r2SCAN predicts that orthorhombic ordered Ga0.2Al0.8As in Imm2, No. 44 (remark: doubtful: it includes the strain energy of another functional's geometry) has an E_form of -0.59 eV atom⁻¹.

MACE-MPA-0 (machine-learned potential) predicts that ZnTe in F-43m (-4.5% uniaxial strain along [110]) has a cell volume per atom of 29.3 Å^3/atom. In the lab, unstrained ZnTe (F-43m) shows a volume of 28.22 Å³/atom (diffraction).

PBEsol predicts that trigonal Ti2MoN3 in P-3m1, No. 164 (under 10 GPa pressure) has an a-axis length of 2.926 angstrom, a cell length c of 7.427 angstrom, a mass per unit volume of 7.049 g/cm3, a mean nearest-neighbour distance of 2.082 angstrom, a minimum distance from N to its nearest neighbors of 2.065 angstrom and a distance from N to its farthest first-shell neighbor of 2.141 angstrom.

SCAN predicts that a 2D form of BN has a direction-averaged hole mass m_h (harmonic mean) of 0.639 m_0.

HSE06@PBE gives tetragonal Ba2GaTaO6 in P4/mmm, No. 123 (+1.2% (100) biaxial strain) a calculated minimum direct band gap of 3.591 eV.

PBEsol gives InGaN2 in P3m1 (+2% biaxial strain in the (0001) plane, other dimensions held) a strain-induced change in total energy of 10.32 meV/atom and a mean biaxial stress (tension positive) of 6.532 GPa.

PBE predicts that orthorhombic NbTiV2Si4 in Pmmm, No. 47 (-2% (010) biaxial strain) has a density of states within about 0.2 eV of the Fermi energy of 0.595 states/eV per atom.

PBE gives SnGe4Si7 in Cm (+2.25% uniaxial strain along [010]) an average electron effective mass of 0.13 m_0.